lutetium gallium sulfide LuGaS2 [R3m, No. 160] by HSE06 → calculated smallest direct band-gap energy E_g,dir 2.82 eV
GaAlS3 [Cc] by HSE06 → calculated smallest direct band-gap energy E_g,dir 3.46 eV
Ge3Br4Cl2 [P-1, No. 2] by HSE06 → calculated smallest direct band-gap energy E_g,dir 3.32 eV
GeO2 [P-31m, No. 162] by r2SCAN → calculated smallest direct band-gap energy E_g,dir 1.98 eV; vs experiment: GeO2 (rutile, P42/mnm): band gap 4.6 eV (single crystal, spectroscopic ellipsometry)
cesium nickel oxide Cs2NiO2 [I4/mmm, No. 139] by HSE06 → calculated smallest direct band-gap energy E_g,dir 4.22 eV
Tl2HgGeS4 [I-42m, No. 121] by HSE06 → calculated smallest direct band-gap energy E_g,dir 1.55 eV
barium lanthanum aluminum oxide BaLaAlO4 [I4mm, No. 107] by HSE06 → calculated smallest direct band-gap energy E_g,dir 4.30 eV
SiOI2 [C2, No. 5] by HSE06 → calculated smallest direct band-gap energy E_g,dir 4.52 eV
Ba2OSe [P4/nmm, No. 129] by HSE06+D3 → calculated smallest direct band-gap energy E_g,dir 2.98 eV, calculated density 5.48 g/cm^3, energy above the convex hull of competing phases 38 meV atom⁻¹
Tl2Bi2TeSe3 [R3m] by HSE06 → calculated smallest direct band-gap energy E_g,dir 0.64 eV
ZrCuSiAs-type LaZnAsO by HSE06 → calculated smallest direct band-gap energy E_g,dir 1.31 eV; vs experiment: band gap 1.5 eV (tetragonal ZrCuSiAs-type, quoted from earlier work)
delafossite CuInO2 by HSE06 → calculated smallest direct band-gap energy E_g,dir 2.59 eV
WMoTe4 [P-6m2] by HSE06 → calculated smallest direct band-gap energy E_g,dir 1.31 eV
FeSeS [P213] by HSE06 → calculated smallest direct band-gap energy E_g,dir 1.84 eV
Tl2Ti2O5 [C2/m] by HSE06 → calculated smallest direct band-gap energy E_g,dir 3.34 eV
copper telluride Cu2Te [Fm-3m, No. 225] by HSE06 → calculated smallest direct band-gap energy E_g,dir 0.82 eV, calculated density 7.17 g/cm^3, energy above the convex hull of competing phases 68 meV atom⁻¹; vs experiment: Cu2Te (phase not stated): density 7.27 g/cm³
thorium tantalum nitride ThTaN3 [R3c, No. 161] by HSE06 → calculated smallest direct band-gap energy E_g,dir 3.05 eV, bandgap calculated with spin–orbit coupling (SOC) 2.75 eV
lead vanadium chloride PbV2Cl6 [R3, No. 146] by HSE06 → calculated smallest direct band-gap energy E_g,dir 3.24 eV
rubidium lanthanum palladium oxide RbLaPdO3 [C2/m, No. 12] by HSE06 → calculated smallest direct band-gap energy E_g,dir 2.55 eV
SiB2O5 [R32, No. 155] by HSE06 → calculated smallest direct band-gap energy E_g,dir 7.78 eV
copper rhodium oxide CuRhO2 [P6_3/mmc, No. 194] by r2SCAN → calculated smallest direct band-gap energy E_g,dir 1.47 eV
potassium strontium gallium telluride KSr2GaTe4 [I-42m, No. 121] by HSE06 → calculated smallest direct band-gap energy E_g,dir 2.39 eV, calculated density 4.85 g/cm^3, energy above the convex hull of competing phases 100 meV atom⁻¹
thallium barium sulfide Tl4Ba3S5 [P-3m1, No. 164] by HSE06 → calculated smallest direct band-gap energy E_g,dir 1.63 eV
KHCO3 [P21/c] by HSE06 → calculated smallest direct band-gap energy E_g,dir 7.20 eV
RbZn4AsP2 [P4/mmm, No. 123] by HSE06 → calculated smallest direct band-gap energy E_g,dir 0.96 eV, calculated density 4.61 g/cm^3, energy above the convex hull of competing phases 11 meV atom⁻¹
Ba3Zr2Se3S4 [I4/mmm] by r²SCAN+rVV10 → calculated smallest direct band-gap energy E_g,dir 0.85 eV
lithium silver phosphide Li2AgP [F-43m, No. 216] by HSE06 → calculated smallest direct band-gap energy E_g,dir 0.97 eV, calculated density 4.44 g/cm^3
K2SiO3 [Cmcm, No. 63] by r2SCAN → calculated smallest direct band-gap energy E_g,dir 4.61 eV
LiW2N4H3 [P3m1, No. 156] by HSE06 → calculated smallest direct band-gap energy E_g,dir 1.75 eV
Be3TaBO7 [R3m, No. 160] by r2SCAN → calculated smallest direct band-gap energy E_g,dir 4.14 eV
magnesium beryllium nitride MgBe2N2 [P-3m1, No. 164] by HSE06 → calculated smallest direct band-gap energy E_g,dir 6.63 eV, calculated density 3.11 g/cm^3, energy above the convex hull of competing phases -96 meV atom⁻¹
Ga12P10Se2S [Cm, No. 8] by HSE06 → calculated smallest direct band-gap energy E_g,dir 2.02 eV, calculated density 4.19 g/cm^3, energy above the convex hull of competing phases 9 meV atom⁻¹